formula, space group, system, theory, remark, result, lab value
A15 PtMo3 (2 2 1) surface, -, -, DFT-r2SCAN, -, vacuum work function 4.35 eV, -
triclinic Ru8Sr3O16, P-1, -, DFT-r2SCAN, the magnetic order is undecided, highest magnetic moment on any atom 0.31 μB; magnetization 0.06 T; unsigned degree of spin polarisation at EF 78 %; FM stabilisation energy against the most favourable competing order -2 meV per magnetic atom, -
xenotime-type ScAsO4, -, -, G0W0@r2SCAN (with r2SCAN's spin-orbit coupling added), -, minimum vertical band gap from one-shot GW with spin-orbit coupling 6.92 eV; calculated offset of the smallest direct gap above the band gap in G0W0 with SOC 0.00 eV, -
monoclinic Th2As3S, P21/m, -, DFT-r2SCAN, -, calculated density 8.51 g/cc; formation energy with respect to competing phases -38 meV per atom; cohesive energy (E_coh) 5.44 eV atom⁻¹; density of states at the Fermi energy 0.20 per eV per atom, -
SrCaGe, Pnma, -, DFT-HSE06, -, calculated Eg^dir 0.86 eV; calculated band gap including spin-orbit coupling 0.84 eV, -
cubic Ga3CuTe5, P213, -, r2SCAN+rVV10, -, calculated density 5.73 g/cc; formation energy with respect to competing phases 50 meV per atom; cohesive energy (E_coh) 3.17 eV atom⁻¹, -
KInH4, Pnma, -, DD-r2SCANH with spin-orbit coupling, -, calculated bandgap 7.29 eV, -
BaNiO2, Cmcm, -, "the study of doping limits (r2SCAN, against HSE06's band edges)", -, "p-type pinning level E_pin − E_VBM -1.08 eV; upper limit of the Fermi level under n-type doping, measured down from the CBM 0.71 eV", -
Ni3In2Bi, P6/mmm, -, DFT-r2SCAN, -, formation enthalpy -0.08 eV atom⁻¹, -
Na2BaBi3ReO13, P-3, -, vdW-DF-cx, -, net magnetization 0.00 μ_B/atom, -
MnGeSb2, I-42d, (101) surface, r2SCAN+rVV10, perhaps lowered by a distortion, specific surface energy 0.72 J m⁻², -
orthorhombic SnGaIn2HgP5, C2221, -, r2SCAN+rVV10, -, incompressibility 73 GPa, -
monoclinic TbLiP4O12, C2/c, -, DFT-r2SCAN, -, calculated density 3.61 g/cc; formation energy with respect to competing phases -20 meV per atom, -
Ba2Zr11ZnAl2Bi2, I4/mmm, -, DFT-r2SCAN, -, atomic volume 25.1 Å^3/atom, -
paramontroseite VO2, -, -, r2SCAN+U, -, atomic volume 10.7 Å^3/atom, volume 11.21 Å³/atom (diffraction)
orthorhombic Pt2ZrY (0 0 1) surface, Amm2, -, DFT-r2SCAN, -, specific surface energy 1.36 J m⁻², -
La4O5Se, P-3m1, -, DFT-r2SCAN, -, calculated density 6.42 g/cc; formation energy with respect to competing phases 9 meV per atom; cohesive energy (E_coh) 6.77 eV atom⁻¹, -
orthorhombic ordered CdSn0.6Ge0.4N2, Pna21, -, DFT-r2SCAN, -, net magnetization 0.00 μ_B/atom, -
orthorhombic InCuBaS3 (1 3 0) surface, Cmcm, -, r2SCAN+rVV10, -, specific surface energy 0.53 J m⁻², -
rhombohedral Zr3AsS4, R-3m, -, DFT-r2SCAN, -, formation enthalpy -1.65 eV atom⁻¹, -
monoclinic GdKI4, P2/m, -, "an estimate of Ce³⁺'s light (PBEsol ΔSCF and a learned potential's force constants, scaled to measurement)", -, "estimated Eem (Ce³⁺, 5d→4f) 2.94 eV", -
triclinic Sr7Ag7CuHgAs8O32, P1, -, r2SCANh, -, formation enthalpy -1.70 eV atom⁻¹, -
rhombohedral HgMg3B6O13, R3m, -, DFT-r2SCAN, -, net magnetization 0.00 μ_B/atom, -
tetragonal Zr2N2Te (0 0 1) surface, I4/mmm, -, r2SCAN+rVV10, -, vacuum work function 4.83 eV, -